Computed values

At the LDA+U level, F6MoV (R-3) (remark: doubtful: it relaxed to a cell whose proportions differ from the given one's by over 8%) shows a largest on-site spin moment of 2.248 μ_B.
At the r2SCAN+D3(BJ) level, CuC4N2H4Cl2 (C2/m) shows a largest on-site spin moment of 0.608 μ_B.
According to TPSS, Te2V (P-6m2) has a largest on-site spin moment of 1.009 μ_B.
At the PBEsol+SOC level, HfVSi2O7 (C2) shows a largest on-site spin moment of 2.583 μ_B and a maximum absolute m_orb over all atomic sites of 0.049 μ_B.
According to r2SCAN+rVV10, CN2Ni (R-3m) has a largest on-site spin moment of 1.510 μ_B.
Experimentally, AlF5Mn (phase not stated) has an ordered moment of 4.05 μB (for Mn, 1.2 K). According to PBEsol+U+SOC, AlF5Mn (Immm) has a largest on-site spin moment of 4.686 μ_B and a maximum absolute m_orb over all atomic sites of 0.000 μ_B.
At the HSEsol level, IrO8Pt2Ru (Immm) shows a largest on-site spin moment of 1.155 μ_B.
According to HSE06, Cs2F5MoO (I4mm) (-3.6% (001) biaxial strain) has a largest on-site spin moment of 0.533 μ_B, an energy difference ΔE with respect to the unstrained lattice of 4.022 meV atom⁻¹ and an avg. in-plane stress (+ = tension) of -0.831 GPa.
At the HSE06 level, Cr2MgO6Sn (R3) (using the MnCr2SnO6 cell parameters) shows a largest on-site spin moment of 2.655 μ_B.
At the HSE06 level, NaMnCl3 (R-3) (+3% biaxial strain in the (11-20) plane, other dimensions held) shows a largest on-site spin moment of 4.644 μ_B, an energy difference ΔE with respect to the unstrained lattice of 7.779 meV atom⁻¹ and an avg. in-plane stress (+ = tension) of 1.610 GPa.
As measured, unstrained Ba2LaO6Ru (P-1) has an ordered moment of 1.96 μB (powder, for Ru, neutron diffraction). At the mBJ level, Ba2LaO6Ru (R-3) (-1% [0001] uniaxial strain) (remark: not the ground state) shows a largest on-site spin moment of 2.113 μ_B.
According to PBEsol+U, CsNdS2 (P63/mmc) (-3% (0001) biaxial strain) has a largest on-site spin moment of 2.961 μ_B, an energy difference ΔE with respect to the unstrained lattice of 14.85 meV atom⁻¹ and an avg. in-plane stress (+ = tension) of -2.750 GPa.